DFT results

formula	space group	system	method	remark	atomic volume [A^3/atom]	experiment
WMoO5	Amm2	biaxially strained by +2.4% in the (001) plane	PBEsol	-	13.6	-
W2TiRuO8	P2/m	-	PBE	-	11.1	-
rock-salt yttrium monophosphide	Fm-3m	-	LDA	-	21.4	volume 22.57 Å³/atom (diffraction)
TaVN2	P-3m1	-	PBE	-	9.9	-
Si2GeC	P-4m2	-	SevenNet-0 (machine-learned potential)	doubtful: it relaxed to a cell whose proportions differ from the given one's by over 8%	14.8	-
TaWCr2P4	Amm2	at a pressure of 9 GPa	PBEsol	-	12.9	-
Ga2AsSb	P-4m2	-	PET-OMat-S (machine-learned potential)	-	26.8	-
GeSi5	Imm2	at a pressure of 6 GPa	LDA	-	18.8	-
ordered Cd0.5Zn0.5SnO3	R3	biaxially strained by -1.6% in the (0001) plane	PET-OMAD-S (machine-learned potential)	-	12.0	-
YAlBN3	P3m1	-	AM05	-	11.1	-
NiCo2S4	Fd-3m	-1.5% uniaxial strain along [001]	PBEsol	-	13.8	-
2H-tungsten diselenide	-	-	rev-vdW-DF2	-	20.6	volume 20.15 Å³/atom (diffraction)
PbHgSSe	P4/mmm	-	MACE-MPA-0 (machine-learned potential)	-	26.1	-
Cs2CdSnBr5Cl	Amm2	-	MACE-MPA-0 (machine-learned potential)	-	37.5	-
MoReS4	Cm	+2.4% uniaxial strain parallel to [010]	PBE+D3(BJ)	-	17.2	-
Ti2Ru2AsP	P-6	-	PBEsol	-	14.1	-